Calculated properties

| Formula | Space group | Case | Theory | Remark | Volume [Å³ per atom] | measured |
|---|---|---|---|---|---|---|
| CuSi2P3 | Imm2, No. 44 | under 12 GPa pressure | SOGGA | - | 16.0 | - |
| TaW4Ti | Cmm2, No. 35 | - | DFT (r2SCAN) | - | 16.3 | - |
| RbInSe | Cmcm, No. 63 | +2% [010] uniaxial strain | DFT (r2SCAN) | - | 34.3 | - |
| Co2Al2Si | P-3m1, No. 164 | -2% [0001] uniaxial strain | DFT (PBEsol) | - | 12.5 | - |
| SnCd2SSe2 | P3m1, No. 156 | - | r2SCAN-L | - | 23.7 | - |
| BaPbI | R-3m | +1% uniaxial strain along [11-20] | r2SCAN+D3(BJ) | - | 43.9 | - |
| NaBC | P6_3/mmc, No. 194 | (0001) plane strained biaxially by -1.5% | PET-OMat-S (machine-learned potential) | - | 9.4 | - |
| InScGe2O7 | C2, No. 5 | - | DFT (PBEsol) | - | 12.7 | - |
| SrAl2O4 | Pnma, No. 62 | under 2.5 GPa pressure | r2SCAN+rVV10 | - | 10.0 | SrAl2O4 (P21) at ambient pressure: volume 13.71 Å³/atom (diffraction) |
| AlIn3NP3 | Cm | - | optPBE-vdW | - | 22.1 | - |
| LaHBrI | R3m | at 0.5 GPa | HSE06+D3 | - | 27.4 | - |
| Rb2MnCl5Br | I4mm, No. 107 | - | MACE-MPA-0 (machine-learned potential) | - | 29.5 | - |
| WTiMo2S8 | P-6m2, No. 187 | - | rev-vdW-DF2 | - | 18.3 | - |
| HfZr2VN4 | P-6m2, No. 187 | - | DFT (PBEsol) | - | 10.8 | - |
| PtCu2Al | F-43m, No. 216 | - | EAM (force field) | - | 12.8 | - |
| AlP | P42/mnm | - | hybrid DFT (HSE06) | - | 21.5 | - |
| Hf3NbCN3 | Pm-3m | - | PET-OMAD-S (machine-learned potential) | - | 11.4 | - |
| Sr2Ir3Ge | R-3m, No. 166 | - | DFT (r2SCAN) | - | 19.1 | - |
| HfNbF6 | Fm-3m, No. 225 | - | DFT-LDA | doubtful: a missing or small moment may come from starting with too little spin, or none | 16.9 | - |
| BaGaH5 | F-43m, No. 216 | - | DFT (PBEsol) | - | 11.4 | - |
| Hg6S2Te3Se | Cm, No. 8 | - | Stillinger-Weber (force field) | - | 29.6 | - |
| BePbGe2P4 | I-4 | - | MACE-MPA-0 (machine-learned potential) | - | 21.6 | - |
| SnTe | Cmc2_1, No. 36 | - | SCAN+rVV10 | - | 32.1 | SnTe (Fm-3m): volume 31.55 Å³/atom (diffraction) |
| Mn2Fe3 | Fmmm, No. 69 | under 12 GPa pressure | PET-OMat-S (machine-learned potential) | - | 10.3 | - |
| WAl | Pmma | - | PET-OMAD-S (machine-learned potential) | - | 15.1 | - |
| Mg2SiTe2Se2 | Fmm2, No. 42 | - | SevenNet-0 (machine-learned potential) | doubtful: it relaxed to a cell whose proportions differ from the given one's by over 8% | 30.2 | - |
| MgCdZnO3 | Cm | - | PET-OMAD-S (machine-learned potential) | - | 13.1 | - |
| HfTi2GaB | P4/mmm, No. 123 | - | DFT (r2SCAN) | - | 16.3 | - |
| HfPtSi | F-43m | at 2.5 GPa | DFT (r2SCAN) | - | 18.3 | HfPtSi (Pnma) at ambient pressure: volume 15.91 Å³/atom (diffraction) |
| NbCo2Cu | Immm, No. 71 | - | hybrid DFT (HSE06) | - | 12.1 | - |
| Pt3Pd3GeSi2 | P-62m, No. 189 | - | PET-OMAD-S (machine-learned potential) | - | 14.5 | - |
| ordered Mg0.5Cd0.5S | I-42d, No. 122 | - | DFT-LDA | - | 22.8 | - |